First-principles data

Sb2SeTe2, neutral Va_Sb center (next to 6 Te) in a sheet, 35-site supercell by WC (remark: doubtful) => work function 5.50 eV
Cd2ZnS3(11-20) surface (P3m1, trigonal), d_slab = 8.1 Å by PBE+D3(BJ) (remark: doubtful: it includes the strain energy of another functional's geometry) => surface energy 0.52 J/m²
Ir2NiSi6(100) surface (I4/mmm, tetragonal), d_slab = 7.9 Å by vdW-DF-cx (remark: doubtful: it includes the strain energy of another functional's geometry) => surface energy 1.77 J/m²
wurtzite AlN (P63mc), C substituting for N, 4.17% C by PBEsol => lattice constant a 3.129 Å, lattice constant c 4.971 Å, mean distance from the doped site to its 4 nearest neighbours 1.958 Å, change in volume per atom 0.720 %
δ′-niobium(III) nitride(10-10) surface, d_slab = 7.7 Å by PBEsol => density of states within about 0.2 eV of the Fermi level 0.468 states/eV per atom
rock-salt RbF (Fm-3m), (001) surface, 11.5 Å film by r²SCAN => ionization potential 6.04 eV
titanium orthosilicate (C2, monoclinic) by rigid-ion Morse (force field) => volume 20.0 Å³ per atom
Na2CoGaO4 (C2/m), (010) surface, 5.9 Å film by HSE06 => theoretical band gap 3.00 eV
WRuSi (P31m, trigonal), neutral W_Si center (3-fold site), 27-site supercell by r²SCAN => mean outward shift of the defect site's first shell of neighbours 0.058 Å, largest shift of a host atom 0.093 Å
In3AlP2As2 (Cm), (010) surface, 6.2 Å film by PBEsol => mean distance to the nearest neighbour 2.478 Å, distance between the film's outermost nuclei 4.837 Å, shortest distance between two atoms 2.334 Å
Ga4C3 (R-3m, rhombohedral) by PBEsol (remark: doubtful: the gap is so narrow that the bands may be inverted) => mean electron mass 0.21 electron masses
ordered Cd0.2Zn0.8S0.8Se0.2 (R3m, rhombohedral) by PBEsol => hole mass (harmonic mean over directions) 0.325 m_e
cobalt monoaluminide(11-20) surface (R-3m, rhombohedral), d_slab = 6.7 Å by PBEsol => density of states within about 0.2 eV of the Fermi level 1.040 states/eV per atom, spin polarisation near the Fermi level -42.18 %, largest spin moment on one atom 1.054 μB
LaYO3 (P3m1), (11-20) surface, 9.5 Å film by PBE => ionization potential 4.10 eV
HfZrSe4 (C2/m), sheet, 1 layer by r²SCAN+D3(BJ) => ionization potential 5.94 eV
HfSSe (P2/m), sheet, 2 layers by rev-vdW-DF2 => electron affinity 5.40 eV
Hf2N2O (I4/mmm), (101) surface, 11.2 Å film by WC => ionization potential 5.12 eV
TiFeSb, (110) film, about 8 Å thick, with Mn for the outermost Ti by PBEsol (remark: doubtful) => work function 4.36 eV
ordered MgS0.75Se0.125Te0.125 (Cm, monoclinic) by PBEsol => mean electron mass 0.24 electron masses
TaPtSe4 (P-3m1), In substituting for Pt, 1 in 4 by PET-OMat-S (machine-learned potential) (remark: doubtful: it includes the strain energy of another functional's geometry) => substitution energy 0.56 eV
2H-carborundum by PBEsol => energy of formation -0.27 eV per atom [measured: SiC (F-43m): formation enthalpy -73.1 kJ/mol (give or take 0.033, at 298 K)]
gallium mononitride, thin film exposing the (10-10) face, ca. 8 Å thick, outermost gallium exchanged for boron by PBEsol => electron affinity 3.93 eV
Li4SrN2 (I41/amd, tetragonal) by MACE-MPA-0 (machine-learned potential) => shear modulus (Hill average) 25.33 GPa, Young's modulus (Hill average) 65.03 GPa, elastic constant C11 112.1 GPa, elastic constant C12 15.44 GPa, elastic constant C13 22.67 GPa, elastic constant C33 105.2 GPa
Nb2CN(11-20) surface (R-3m, rhombohedral), d_slab = 7.8 Å by PBEsol => surface energy 2.96 J/m²